Computed values

Calculations on AsB4Sb3 in P-43m, #215 with r2SCAN yield a density of 5.902 g/cm³, a mean distance to the nearest neighbour of 2.180 Å, a lattice constant a of 5.143 Å, a mean distance from As to its 4 nearest neighbours of 2.131 Å and a mean distance from Sb to its 4 nearest neighbours of 2.261 Å.
Calculations on BaPb3S6Sr2 in C2/m, #12 (using the BaCa2Pb3S6 cell parameters) with r2SCAN (remark: without LO-TO splitting) yield a top optical phonon of 259 cm-1.
In experiments on Al0.4Ga0.6N (alloy, wurtzite, P63mc), the band gap is 4.22 eV (film, 295 K, optical transmission). With GW (G0W0 from r2SCAN), we obtain for Al2Ga3N5 in Imm2, #44 a calculated smallest direct gap of 4.015 eV.
Calculations on CuRuVZn in F-43m, #216 with PBEsol yield an energy of formation of -0.01 eV/atom.
Calculations on CuRu2Zn in P4mm, #99 with PBEsol yield a bulk modulus of 211 GPa.
Calculations on HfCuNiAl in P63mc with PBEsol yield a lowest optical phonon at the zone centre (negative if imaginary) of 101.5 cm⁻¹, a resistivity from phonons at 300 K (in the basal plane) of 27.52 μΩ cm, a resistivity from phonons at 300 K (along c) of 56.88 μΩ cm, an electron-phonon coupling constant λ of 0.349 and an electrons' mean free path at 300 K of 5.064 nm.
With PBEsol, we obtain for GeNbSiV in Pmm2, #25 a lowest optical phonon at the zone centre (negative if imaginary) of 157.7 cm⁻¹, an electron-phonon coupling constant λ of 0.362 and an electrons' mean free path at 300 K of 6.253 nm.
With r2SCAN, we obtain for Hf3Sb in Pm-3n, #223 (using the Ti3Sb cell parameters) a density of states within about 0.2 eV of the Fermi level of 0.940 states/eV per atom.
With HSE06, we obtain for LiLuNiSn in F-43m (+1% biaxial strain in the (001) plane) a volume of 16.9 Å³/atom.
With PBEsol, we obtain for PbH2CdO2Cl2 in P3m1 an energy of formation of -1.13 eV/atom.
Calculations on Ni2W in Immm, #71 (+2% (001) biaxial strain) with WC yield a density of states within about 0.2 eV of the Fermi level of 0.626 states/eV per atom and a mean Fermi velocity of 4.159 10⁵ m/s.
Calculations on InO3Y in R3c, #161 with PBEsol yield a hole mass (harmonic mean over directions) of 2.028 m_e, a shear modulus (Hill average) of 56.94 GPa, a Young's modulus (Hill average) of 151.6 GPa, a highest zone-centre vibration of the computed cell of 577.6 cm⁻¹, an energy of mixing from In2O3 and Y2O3 in the R-3c structure of 13.62 meV/atom and a Poisson's ratio (Hill average) of 0.331.
Calculations on Cl5Cs2In in I4mm, #107 with HLE16 yield a mean electron mass of 1.21 m_e.
Calculations on Co2PSiY in I4mm, #107 with SevenNet-l3i5 (machine-learned potential) (remark: without LO-TO splitting) yield a top optical phonon of 360 cm-1.
Calculations on AsCu3Te4 in I-42m, #121 with PET-OMat-S (machine-learned potential) yield an energy of formation of -0.05 eV/atom.
With HISS, we obtain for F6RbTa in Fm-3m, #225 a calculated smallest direct gap of 9.896 eV.